Crystal; Symmetry; Case; Method; Remark; Result; experimental value
SrNb2O6; P-31m; -2.4% biaxial strain in the (0001) plane; DD-r2SCANH; -; theoretical lowest direct band-gap energy E_dir 6.379 eV; unstrained SrNb2O6 (P21/c): band gap 4.18 eV (powder, UV-vis diffuse reflectance absorption edge)
Fe6Co2MnNi; I4mm; I4mm order with 71% unlike pairs; PET-OMat-S (machine-learned potential); -; V/N 11.4 A^3/atom; -
Y3ScGeBiSe2; Pm; using the Y3ScGeBiTe2 cell parameters; optB88-vdW; -; N(E) within ~0.2 eV of EF 0.345 states/eV per atom; -
SnPtTe4; Imma; -; r2SCAN; doubtful; N(E) within ~0.4 eV of EF 0.333 states/eV per atom; -
Sc3FeO6; R-3; -; PBEsol; not the ground state; "isotropic shear modulus μ (Hill approximation) 76.59 GPa; Young's modulus (Voigt–Reuss–Hill average) 201.6 GPa; stiffness matrix element C11 301.5 GPa; stiffness matrix element C12 118.4 GPa; stiffness matrix element C13 140.0 GPa; stiffness matrix element C33 246.8 GPa"; -
EuPt4Ag; F-43m; -; PBEsol+U; "not the ground state; doubtful"; N(E) within ~0.2 eV of EF 0.639 states/eV per atom; -
MoTlCl6; Fm-3m; -; r2SCAN; -; ΔEf -0.99 eV atom⁻¹; -
K2CuAgHf2Te6; Amm2; -; r2SCAN; -; "strong-absorption edge at α = 10 × 10⁴ cm⁻¹ 1.583 eV; reflectance at 589 nm 39.28 %; index of refraction at 589 nm 3.755; extinction coefficient at 589 nm 1.459; extinction coefficient at 193 nm 1.866"; -
Sb2SeS2; -; ultrathin sheet, isotropic in-plane strain of -1.5%; PBEsol+D3(BJ); -; electron band mass 0.21 m_0; -
GeSi6C; Amm2; ε_[001] = -0.75%, uniaxial; r2SCAN; -; V/N 17.6 A^3/atom; -
MgY2Ag; Ima2; -; PET-OMAD-S (machine-learned potential); doubtful: it relaxed to a cell whose proportions differ from the given one's by over 8%; ΔEf -0.13 eV atom⁻¹; -
Zr12AlSi5C6; P-62m; -; PET-OMAD-S (machine-learned potential); without LO-TO splitting; highest optical phonon frequency at Γ 601 cm-1; -
V2Fe; I4/mmm; -; r2SCAN; doubtful; "vL (polycrystal) 6.647 km/s; transverse sound velocity vt of the polycrystalline aggregate 3.849 km/s; θD^el 546.9 K"; -
ordered KIn0.5Ga0.5Te2; C2; -; HSE06; -; theoretical Eg 2.22 eV; -
Co2AlSn2; P-3m1; +1% biaxial strain in the (10-10) plane; PBEsol; -; "N(E) within ~0.2 eV of EF 0.353 states/eV per atom; strain energy 2.391 meV/atom; mean in-plane stress (negative in compression) 2.440 GPa"; -
CuOI; Pna21; -; HSE06+D3(BJ); -; V/N 24.1 A^3/atom; -
CoPt5; P4/mmm; -; MACE-MPA-0 (machine-learned potential); -; ΔEf -0.05 eV atom⁻¹; -
lithium orthovanadate (Li3VO4); P2/c; ε_[010] = -3%, uniaxial; LDA; -; theoretical lowest direct band-gap energy E_dir 2.422 eV; unstrained Li3VO4 (Pmn21): optical gap 3.87 eV (single crystal, UV-visible transmission edge)
Na2AlH5; P4/mmm; +2.4% biaxial strain parallel to (110); HSE06+BSE; -; binding energy of the lowest Q = 0 exciton 0.722 eV; -
Cd3PbS3Se; P4/mmm; -; vdW-DF2; -; ΔEf -0.70 eV atom⁻¹; -
WIr2Co; Cmcm; -; PBEsol; -; ΔEf -0.29 eV atom⁻¹; -
FeHgO; C2/m; ferromagnetically ordered; vdW-DF-C09; -; net spin moment 0.97 μB/atom; -
V6ReMn; Cmmm; -; PET-OMat-S (machine-learned potential); -; lowest Γ-point phonon frequency excluding acoustic modes (imaginary reported as negative) 142.2 cm-1; -
Co4Al3Ni3; P3m1; -; r2SCAN; -; V/N 11.7 A^3/atom; -
Nb2WCo4Ni; Pmmm; -; r2SCAN; -; ΔEf 0.05 eV atom⁻¹; -
TaTiN; P4/nmm; -; OFR2; -; V/N 12.5 A^3/atom; -
SrRu2Ga5; Immm; -; HSE12s; -; theoretical Eg 0.00 eV; -
ordered Zr0.2Ti0.8Se2; P-3m1; P = 3 GPa; r2SCAN+D3(BJ); -; V/N 21.0 A^3/atom; -
KV2Br6; P-31m; AFM, alternating (0001) planes; SOGGA; -; theoretical Eg 0.00 eV; -
LaErNi4Ga2; P-6m2; -; PET-OMat-S (machine-learned potential); -; "stiffness matrix element C44 24.85 GPa; Poisson's ratio (Voigt–Reuss–Hill average) 0.316; vL (polycrystal) 4.082 km/s; transverse sound velocity vt of the polycrystalline aggregate 2.117 km/s; θD^el 273.3 K"; -
ordered Sr2Au3Al0.5Ga0.5; Fmm2; -; PBEsol; -; theoretical Eg 0.00 eV; -
Pb3ZrTi2O9; P4/mmm; -; PBEsol; -; ΔEf -2.43 eV atom⁻¹; -